First-principles data

Task: estimate the PBEsol result for hexagonal hafnium diboride (remark: without LO-TO splitting).
Answer: highest optical phonon frequency at Γ 822 cm^-1

Q: What does LDA give for TaSi2C3 (I-4m2, No. 119)?
A: The C33 is 330.9 GPa, the C44 is 82.14 GPa, the Poisson's ratio (Hill) is 0.331, the longitudinal wave velocity of the polycrystalline aggregate is 7.051 km/s, the isotropic aggregate VS is 3.546 km/s and the Debye temperature derived from elastic moduli is 525.4 K.

Task: estimate the r2SCAN result for cadmium(II) telluride.
Answer: hole effective mass (harmonic mean over directions) 0.207 m₀
When it is measured, the hole mass is 0.72 mₑ (of the heavy hole).

Q: What does r2SCAN give for layered lithium cobalt dioxide (R-3m, No. 166) (5 GPa) (remark: doubtful)?
A: The hole effective mass (harmonic mean over directions) is 4.235 m₀.

Task: estimate the MACE-MPA-0 (machine-learned potential) result for CrB-type yttrium monosilicide.
Answer: cell volume per atom 22 Å³/atom

Q: What does r2SCAN give for ordered Sc0.5Al0.5N (P4/nmm, No. 129) (+0.8% equibiaxial strain in (001))?
A: The computed band gap Eg is 0.6 eV.

Task: estimate the PBE result for SrHgO2 (R-3m, No. 166) (-1.5% equibiaxial strain in (0001)).
Answer: computed band gap Eg 2.4 eV

Q: What does PBE+D3(BJ) give for brucite MgH2O2?
A: The cell volume per atom is 8 Å³/atom.
In the lab, MgH2O2 (P-3m1) shows a volume of 8.15 Å³/atom (diffraction).

Q: What does PW91 give for TiWGe (R3m)?
A: The E_f is 0.1 eV/atom.

Q: What does r2SCAN give for L12 YPt3 (Pm-3m, No. 221)?
A: The intrinsic resistivity at 300 K is 14 μΩ-cm.

Q: What does HSE06@PBE give for AlBP2 (P3m1, No. 156) (+1% equibiaxial strain in (11-20))?
A: The computed Eg (direct) is 2.012 eV.

Task: estimate the PET-OMAD-S (machine-learned potential) result for AlB2-type titanium diboride (P6/mmm, No. 191).
Answer: cell volume per atom 8 Å³/atom
As measured, it has a volume of 8.55 Å³/atom (diffraction).

Q: What does PBE give for WMo3N4 (P-6m2)?
A: The density of electronic states g(E) within roughly 0.2 eV on either side of the Fermi level is 0.362 states/eV per atom.

Task: estimate the mBJ result for inverse perovskite potassium auride oxide (-1.5% equibiaxial strain in (001)) (remark: doubtful).
Answer: hole effective mass (harmonic mean over directions) 2.148 m₀

Task: estimate the PBEsol result for iron diselenide (Pnnm, No. 58) (lattice fixed to that of FeTe2) (remark: doubtful).
Answer: magnetic moment 0.6 μB per atom

Q: What does PET-MAD-S 1.6 (machine-learned potential) give for D022 TaGa3 (+1.2% equibiaxial strain in (001))?
A: The total energy per atom referenced to zero strain is 3.664 meV per atom and the average in-plane normal stress (+ tensile, − compressive) is 3.111 GPa.

Q: What does PW91 give for WCu2Pt (P4/mmm, No. 123)?
A: The E_f is 0.3 eV/atom.

Q: What does PBEsol give for AlB2-type TaB2 (P6/mmm)?
A: The cell volume per atom is 9 Å³/atom.
As measured, it has a volume of 8.90 Å³/atom (diffraction).

Q: What does r2SCAN give for tetragonal TlInSe2 (I4/mcm)?
A: The lattice constant a is 8.177 Å, the unit-cell parameter c is 6.905 Å, the ρ is 6.865 g/cm3 and the mean distance to the closest neighbouring atom is 2.831 Å.
Experimentally, it has a = 8.075, c = 6.847 Å (diffraction) and a density of 7.18 g/cm³ (tetragonal, single crystal, 293 K).

Task: estimate the PBEsol result for SnSi3 (P3m1) (-1% biaxial strain in the (0001) plane).
Answer: G_VRH 39.48 GPa, E_VRH 101.5 GPa, C11 131.5 GPa, C12 63.01 GPa, C13 36.64 GPa and C33 173.7 GPa

Task: estimate the r2SCAN result for rock-salt scandium monoarsenide (Fm-3m, No. 225).
Answer: density of electronic states g(E) within roughly 0.2 eV on either side of the Fermi level 0.107 states/eV per atom

Task: estimate the PBEsol result for zinc-blende tin monocarbide.
Answer: B0 135 GPa

Q: What does PBEsol give for lithium zinc thiophosphate (I-4, No. 82) (3 GPa)?
A: The volumetric strain is -7.705 %.

Task: estimate the GW (G₀W₀@PBE) result for half-Heusler TiIrSb.
Answer: computed Eg (direct) 2.237 eV
When it is measured, the smallest direct gap is 2.4 eV (powder, diffuse reflectance).